Computed values

1. AlB2-type ScB2 [#191]: PBEsol volume per atom 9.9 Å3/atom; vs experiment: volume = 10.08 Å³/atom (diffraction)
2. LiCu3 [R-3m]: mBEEF volume per atom 11.5 Å3/atom
3. AgCuS [P63/mmc]: LDA volume per atom 15.1 Å3/atom; vs experiment: AgCuS (Pmc21): volume = 17.63 Å³/atom (120 K, diffraction)
4. Pb [Fm-3m]: LDA volume per atom 28.9 Å3/atom; vs experiment: volume = 30.32 Å³/atom (diffraction)